DFT results

Compound & Symmetry & Case & Theory & Remark & Electron affinity χ [eV] & observed \\
\hline
RbPb2AsBr2 & P-6m2 & (11-20) surface, 6.4 Å film & optB88-vdW & - & 3.77 & - \\
rutile SnO2 & P42/mnm & (001) surface, 4.8 Å film & vdW-DF-cx & - & 5.80 & SnO2 (P42/mnm): electron affinity 4.8 eV \\
(11-20) Cd5SSe2Te2 surface & R3m & 8.9 Å thick layer & PW91 & - & 4.16 & - \\
Sn5ZnO6 & Pmm2 & isolated sheet, 2 layers thick & vdW-DF & doubtful & 2.73 & - \\
(10-10) 2H-InAs surface & - & 11.3 Å thick layer & hybrid DFT (HSE06) & - & 4.13 & InAs (phase not stated): electron affinity 4.9 eV (vacuum-cleaved surface) \\
(010) GaAl3PAs3 surface & Cm & 10.0 Å thick layer & SCAN & - & 4.45 & - \\
Ga6TeSe3S2 & Cm & isolated sheet, 3 layers thick & DFT-LDA & doubtful & 4.68 & - \\
InS & P63/mmc & isolated sheet, 2 layers thick & DFT (PBEsol) & - & 4.75 & - \\
(110) ZrGeTe4 surface & Cmc21 & 7.7 Å thick layer & DFT (PBE) & - & 4.31 & - \\
(11-20) In2GaAlSb4 surface & R3m & 4.6 Å thick layer & DFT (PBE) & - & 3.78 & - \\
In2SeS & P-3m1 & sheet, 3 layers & PBEsol+D3 & doubtful & 4.74 & - \\
ZnGeCl6 & - & isolated sheet & DFT (PBEsol) & - & 5.25 & - \\
AlCl3 & - & neutral V_Al defect in a sheet, 32-atom host supercell & DFT (PBEsol) & - & 6.69 & - \\
Bi6Te6SeS2 & - & isolated sheet & DFT (PBEsol) & - & 4.57 & - \\
(110) fluorite-type SrCl2 surface & - & 12.2 Å thick layer & DFT (PBE) & - & 1.12 & - \\
(100) ordered PbSe0.6Te0.4 surface & C2/m & 19.1 Å thick layer & vdW-DF & - & 3.84 & - \\
(111) vacancy-ordered double perovskite Rb2PdCl6 surface & - & 22.7 Å thick layer & DFT (PBEsol) & - & 5.42 & - \\
Sn2GeSe6 & R-3 & sheet, 2 layers & hybrid DFT (HSE06) & - & 5.34 & - \\
AlSb & F-43m & (110) surface, 13.1 Å film & SCAN & - & 4.26 & electron affinity 3.65 eV (single crystal, (110) face, photoelectric threshold minus gap) \\
cubic BAs & F-43m & (110) surface, 16.9 Å film & DFT (PBE) & - & 4.78 & - \\
(110) B1 CaSe surface & - & 6.2 Å thick layer & DFT-LDA & - & 3.10 & CaSe (Fm-3m): electron affinity 2.32 eV (temperature dependence of conductivity and thermionic emission) \\
(11-20) ordered Cd0.5Zn0.5S surface & R3m & 4.0 Å thick layer & HSE06@PBE & - & 3.48 & - \\
(001) CsGaS2-mC16 surface & - & 8.3 Å thick layer & DFT (r2SCAN) & - & 2.36 & - \\
(110) vacancy-ordered double perovskite Cs2PtBr6 surface & Fm-3m & 7.5 Å thick layer & r²SCAN+D3(BJ)-ATM & - & 4.79 & - \\
ZrO2 & - & (100) thin film, ~10 Å thick, outermost O replaced by S & DFT (PBE) & - & 5.17 & - \\
(010) InGa5As6 surface & Cm & 18.6 Å thick layer & DFT-LDA & - & 4.66 & - \\
AuBr & - & Te_Br defect in a sheet, x_Te = 12.5% & hybrid DFT (HSE06) & doubtful & 5.39 & - \\
(11-20) hexagonal InN surface & - & 3.6 Å thick layer & PBE+D3(BJ) & - & 4.41 & InN (P63mc): electron affinity 5.8 eV \\
(11-20) Li2NbBiO6 surface & R-3 & 10.4 Å thick layer & DFT (r2SCAN) & - & 6.02 & - \\
(11-20) ordered Sn0.25Si0.25Ge0.5 surface & P3m1 & H-terminated 8.2 Å slab & DFT-LDA & - & 3.19 & - \\
InSe & R3m & isolated sheet, 2 layers thick & PBE+D3(BJ) & - & 4.55 & InSe (layered, R3m): electron affinity 4.45 eV (few layers) \\
ReAg2Cl6 & R-3 & isolated sheet, 2 layers thick & HSE06@PBE & - & 4.76 & - \\